## In8TeSSe6 [R3m], biaxially strained by -3% in the (0001) plane, cell otherwise fixed
r2SCAN+D3(BJ) results
electron effective mass m*: 0.15 mₑ

## PtGe [P63/mmc]
DFT-LDA results
E_f: -0.46 eV atom⁻¹
expt.: PtGe (Pnma): formation enthalpy -90.79 kJ/mol (direct synthesis calorimetry)

## InGaAlSb3 [P3m1]
GGA-PBEsol results
average volume per atom: 30.8 Å3/atom

## Sr2HfNbO6 [P4/mmm], at 3 gigapascals
r2SCAN meta-GGA results
density of states N(E) averaged over approximately EF ± 0.2 eV: 0.225 states/eV per atom